Calculated properties

Co$_2$PtNi (space group P4/mmm); PBEsol (remark: without LO-TO splitting); highest phonon wavenumber at q = 0 (without LO–TO splitting): 249 1/cm
ordered Ge$_{0.9}$Si$_{0.1}$ (space group I$\bar{4}$m2), +0.75% shear strain between [100] and [001]; PBEsol (remark: without LO-TO splitting); highest phonon wavenumber at q = 0 (without LO–TO splitting): 388 1/cm
ordered InP$_{0.8}$As$_{0.2}$ (space group R3m); GFN1-xTB (tight binding) (remark: without LO-TO splitting); highest phonon wavenumber at q = 0 (without LO–TO splitting): 349 1/cm
w-boron nitride (space group P6$_3$mc), -3% biaxial strain in the (10-10) plane; r2SCAN (remark: without LO-TO splitting); highest phonon wavenumber at q = 0 (without LO–TO splitting): 1186 1/cm [experiment: unstrained BN (hexagonal, AA' stacking, P63/mmc): highest zone-centre phonon = 1366 cm⁻¹ (Raman spectroscopy)]
dimagnesium silicate (space group Fd$\bar{3}$m); PBE (remark: without LO-TO splitting); highest phonon wavenumber at q = 0 (without LO–TO splitting): 791 1/cm [experiment: highest zone-centre phonon = 834 cm⁻¹ (Raman)]
ordered In$_{0.5}$Ga$_{0.5}$Te (space group I222), -1.5% biaxial strain in the (001) plane; PBE (remark: without LO-TO splitting); highest phonon wavenumber at q = 0 (without LO–TO splitting): 198 1/cm
hcp Ir (space group P63/mmc), -1% biaxial strain in the (0001) plane; GFN1-xTB (tight binding) (remark: without LO-TO splitting); highest phonon wavenumber at q = 0 (without LO–TO splitting): 102 1/cm
CsVBr$_3$ (space group P6$_3$/mmc), +3% biaxial strain in the (10-10) plane; PBEsol (remark: not the ground state; without LO-TO splitting); highest phonon wavenumber at q = 0 (without LO–TO splitting): 278 1/cm
rock-salt ZnO (space group Fm-3m); LDA (remark: without LO-TO splitting); highest phonon wavenumber at q = 0 (without LO–TO splitting): 246 1/cm [experiment: ZnO (P63mc): highest zone-centre phonon = 552 cm⁻¹ (the silent B1 mode, at 10 K, by inelastic neutron scattering, on a single crystal)]
ZrS2, sheet; LDA (remark: without LO-TO splitting); highest phonon wavenumber at q = 0 (without LO–TO splitting): 348 1/cm
ordered HgS$_{0.5}$Te$_{0.5}$ (space group P3m1); PBEsol (remark: without LO-TO splitting); highest phonon wavenumber at q = 0 (without LO–TO splitting): 237 1/cm
ordered In$_{0.5}$Ga$_{0.5}$Se$_{0.5}$Te$_{0.5}$ (space group P$\bar{6}$m2), +3.6% uniaxial strain along [11-20], other dimensions held; PBE+D3(BJ) (remark: without LO-TO splitting); highest phonon wavenumber at q = 0 (without LO–TO splitting): 267 1/cm
ordered HgSe$_{0.4}$Te$_{0.6}$ (space group Cm); Stillinger-Weber (force field) (remark: without LO-TO splitting); highest phonon wavenumber at q = 0 (without LO–TO splitting): 207 1/cm
ferroelectric sodium nitrite; PBEsol (remark: without LO-TO splitting); highest phonon wavenumber at q = 0 (without LO–TO splitting): 1343 1/cm [experiment: highest zone-centre phonon = 1320 cm⁻¹ (ferroelectric, 298 K, A1 internal mode nu1, only TO modes listed)]
YReIr$_2$Si$_2$ (space group Cmmm); PET-OMat-S (machine-learned potential) (remark: without LO-TO splitting); highest phonon wavenumber at q = 0 (without LO–TO splitting): 457 1/cm
GeGa$_2$Te$_4$ (space group I$\bar{4}$m2); PET-OMat-S (machine-learned potential) (remark: without LO-TO splitting); highest phonon wavenumber at q = 0 (without LO–TO splitting): 195 1/cm
hcp wolfram; r2SCAN (remark: without LO-TO splitting); highest phonon wavenumber at q = 0 (without LO–TO splitting): 216 1/cm
Fe$_2$Ag$_4$GaSi (space group R$\bar{3}$m); SevenNet-l3i5 (machine-learned potential) (remark: without LO-TO splitting); highest phonon wavenumber at q = 0 (without LO–TO splitting): 184 1/cm
ordered Si$_{0.5}$Ge$_{0.5}$ (space group P$\bar{6}$m2); PET-OMat-S (machine-learned potential) (remark: without LO-TO splitting); highest phonon wavenumber at q = 0 (without LO–TO splitting): 448 1/cm [experiment: Si0.5Ge0.5 (diamond-type random alloy, Fd-3m): highest zone-centre phonon = 490 cm⁻¹ (film, 300 K, Raman scattering)]
SnHfSiO$_6$ (space group P2); SevenNet-l3i5 (machine-learned potential) (remark: without LO-TO splitting); highest phonon wavenumber at q = 0 (without LO–TO splitting): 1023 1/cm
ordered Mg$_{0.25}$Cd$_{0.25}$Zn$_{0.5}$O (space group P$\bar{4}$2m); SevenNet-0 (machine-learned potential) (remark: without LO-TO splitting); highest phonon wavenumber at q = 0 (without LO–TO splitting): 493 1/cm
HfVTiN$_3$ (space group P3m1); PET-OMat-S (machine-learned potential) (remark: without LO-TO splitting); highest phonon wavenumber at q = 0 (without LO–TO splitting): 552 1/cm
alpha-pearl ash (space group P6$_3$/mmc), +3% uniaxial strain along [0001], other dimensions held; PBE (remark: without LO-TO splitting); highest phonon wavenumber at q = 0 (without LO–TO splitting): 1364 1/cm
Hf3SnO8 (space group I-42m); PBEsol (remark: without LO-TO splitting); highest phonon wavenumber at q = 0 (without LO–TO splitting): 705 1/cm
WReO$_6$, two-dimensional structure, +2.4% biaxial strain in its plane; PBE (remark: without LO-TO splitting); highest phonon wavenumber at q = 0 (without LO–TO splitting): 1034 1/cm
InSb (space group P4/mmm), on the lattice of BiSb; PBEsol (remark: without LO-TO splitting); highest phonon wavenumber at q = 0 (without LO–TO splitting): 98 1/cm [experiment: unstrained InSb (zinc blende, F-43m): highest zone-centre phonon = 180 cm⁻¹ (Raman spectroscopy)]
calcium manganese oxide (space group R$\bar{3}$); PET-OMat-S (machine-learned potential) (remark: without LO-TO splitting); highest phonon wavenumber at q = 0 (without LO–TO splitting): 630 1/cm
SbGaAs$_2$ (space group P3m1); LDA (remark: without LO-TO splitting); highest phonon wavenumber at q = 0 (without LO–TO splitting): 276 1/cm
TlPI$_4$ (space group Cmmm); revPBE+D3(BJ) (remark: without LO-TO splitting); highest phonon wavenumber at q = 0 (without LO–TO splitting): 254 1/cm
B3 aluminum monophosphide; PBEsol (remark: without LO-TO splitting); highest phonon wavenumber at q = 0 (without LO–TO splitting): 435 1/cm [experiment: zone-centre TO phonon = 439 cm⁻¹ (sphalerite, 298 K)]
ordered AgTa$_{0.5}$Nb$_{0.5}$O$_3$ (space group P4/m); MACE-MPA-0 (machine-learned potential) (remark: without LO-TO splitting); highest phonon wavenumber at q = 0 (without LO–TO splitting): 828 1/cm
BaCrSTe (space group Pmm2); PET-OMat-S (machine-learned potential) (remark: without LO-TO splitting); highest phonon wavenumber at q = 0 (without LO–TO splitting): 315 1/cm